Q: What does PBEsol give for Mg2Pt2TiMnO8 (C2/m, monoclinic)?
A: The average distance between Ti and its 6 nearest neighbours is 1.992 angstrom and the average distance between Mn and its 6 nearest neighbours is 2.182 angstrom.

Q: What does r2SCAN give for a neutral vacant Zn site in ordered Zn2Sn0.5Si0.5O4 (F-43m, cubic) (28-atom cell)?
A: The total spin magnetic moment of the cell is 2 μB and the maximum site-projected spin moment is 0.142 μB.

Task: estimate the PBEsol result for the (010) surface of W2GeSi3 (Amm2) (9.2 Å film).
Answer: DOS within ~0.2 eV of E_F 0.554 states/eV per atom

Task: estimate the PBE result for Te3MoO12 (P4/mmm, tetragonal) (remark: doubtful).
Answer: DOS within ~0.4 eV of E_F 0.126 states/eV per atom

Q: What does PBEsol give for ordered Si1.5Ge0.5C (Imm2, orthorhombic)?
A: The mean atomic volume is 13.1 Å^3/atom.

Q: What does r2SCAN give for ordered Si0.5Ge0.5 (10-10) (R-3m, rhombohedral) (3.4 Å film, hydrogen-capped) (remark: doubtful: it includes the strain energy of another functional's geometry)?
A: The surface formation energy with respect to the bulk and H2 molecules is 0.327 J m⁻².

Q: What does PBE give for ordered YSc0.5In0.5N2 (I4/mmm, tetragonal)?
A: The lattice parameter a is 4.768 angstrom and the cell length c is 9.589 angstrom.

Q: What does r2SCAN give for Ga4Al2As3P3 (P1, triclinic)?
A: The calculated band gap is 1.70 eV.

Q: What does PET-OMAD-S (machine-learned potential) give for neutral antisite As on the Re sublattice in Re3As2S3 (P-62m, hexagonal) (24-atom cell, from the pure elements)?
A: The formation energy E_f is 0.09 eV.

Task: estimate the PBEsol result for rock-salt CdO (001) (9.4 Å film).
Answer: mean nearest-neighbor separation 2.348 angstrom, separation of the film's two opposite outermost atomic planes 7.074 angstrom and shortest nearest-neighbor distance 2.342 angstrom

Q: What does PW91 give for L10 MnGa?
A: The DOS within ~0.2 eV of E_F is 0.451 states/eV per atom, the mean Fermi velocity ⟨v_F⟩ is 5.231 10⁵ m/s, the spin polarization near the Fermi level is -26.87 % and the maximum site-projected spin moment is 2.335 μB.

Q: What does PBE give for a (100) film of WP (about 9 Å thick, with C for the outermost P)?
A: The mean nearest-neighbor separation is 2.310 angstrom, the thickness between the outermost atoms is 6.448 angstrom and the shortest interatomic distance between a substituted site and the remainder of the film is 2.208 angstrom.

Q: What does rev-vdW-DF2 give for LiZnPTe3Se (P1, triclinic) (remark: doubtful: the cells may differ in a second way, such as a distortion that only some of them made, so their differences needn't come from the stated change)?
A: The mean atomic volume is 29.7 Å^3/atom.

Q: What does PBE give for PbFCl-type BaFCl?
A: The mean atomic volume is 24.2 Å^3/atom.
Experimentally, BaFCl (P4/nmm) has a volume of 23.56 Å³/atom (diffraction).

Task: estimate the PBE result for a Hf atom occupying a Zr lattice site in Zr2AlN MAX phase (25% Hf).
Answer: DOS within ~0.4 eV of E_F 0.366 states/eV per atom

Q: What does PBEsol give for 3C-SiC (110) (6.2 Å film, hydrogen-capped)?
A: The EA is 2.82 eV.

Q: What does HSE06@PBE give for cubic GaP (110) (11.6 Å film)?
A: The EA is 3.97 eV.
Experiment gives it an electron affinity of 3.45 eV (single crystal, (110) face, cleaved surface, approximate preliminary value, photoemission).

Task: estimate the PBEsol result for monoclinic WO3 (P21/c).
Answer: calculated widest DOS gap near the Fermi level E_F 1.432 eV and calculated HOMO-LUMO energy gap ΔE_HL 1.432 eV
When it is measured, the band gap is 2.6 eV.

Q: What does PBEsol give for IrCoAl2 (P4/mmm, tetragonal)?
A: The DOS within ~0.4 eV of E_F is 0.319 states/eV per atom, the spin polarization near the Fermi level is 10.82 % and the maximum site-projected spin moment is 0.241 μB.

Task: estimate the MACE-MPA-0 (machine-learned potential) result for neutral antisite Cd on the Cr sublattice in CdCr2Se4 spinel (28-atom cell, from the pure elements).
Answer: formation energy E_f 0.73 eV

Q: What does HSE06 give for a two-dimensional (2D) nanosheet of WTeS (C2/m, monoclinic) (2 layers)?
A: The calculated lowest direct bandgap is 1.582 eV.

Q: What does AM05 give for a Ru atom occupying a Co lattice site in half-Heusler HfCoBi (1 in 8)?
A: The calculated widest DOS gap near the Fermi level E_F is 0.751 eV and the calculated HOMO-LUMO energy gap ΔE_HL is 0.000 eV.

Task: estimate the rev-vdW-DF2 result for ordered GeSe0.75S0.25 (R3m, rhombohedral).
Answer: CBM effective mass 0.25 m₀

Task: estimate the r2SCAN+D4 result for a two-dimensional (2D) nanosheet of BiInSe3 (R3m, rhombohedral) (3 layers) (remark: doubtful).
Answer: ionization potential (IP) 6.35 eV

Q: What does LDA give for an O atom occupying a Cl lattice site in MnCl2 (C2/m, monoclinic) (1 in 24) (remark: doubtful: it includes the strain energy of another functional's geometry)?
A: The substitution energy E_sub is -0.31 eV.

Task: estimate the r2SCAN result for ordered Ta0.5Nb0.5Ru (P4/mmm, tetragonal).
Answer: mean atomic volume 15.9 Å^3/atom

Task: estimate the Stillinger-Weber (force field) result for ordered Cd0.25Hg0.75Te (P-43m, cubic).
Answer: Θ_D (elastic) 149.3 K

Q: What does PET-MAD-S 1.6 (machine-learned potential) give for K2NaScF6 (P4/mmm, tetragonal)?
A: The E_f is -3.55 eV per atom.

Task: estimate the rVV10 result for fcc Pt (001) (13.9 Å film).
Answer: calculated band gap 0.00 eV
In the lab, bulk Pt (Fm-3m) shows a band gap of 0 eV (a metal, no gap).

Task: estimate the PBEsol result for Nb2CP (11-20) (P63/mmc, hexagonal) (4.9 Å film).
Answer: E_surf 2.66 J m⁻²

Q: What does LDA give for a neutral Si vacancy in MgSiO3 (R3c) (40-atom cell)?
A: The total spin magnetic moment of the cell is 4 μB and the maximum site-projected spin moment is 0.461 μB.

Task: estimate the r2SCAN result for a two-dimensional (2D) nanosheet of MoSeTe (P63mc, hexagonal) (2 layers) (remark: doubtful).
Answer: ionization potential (IP) 5.68 eV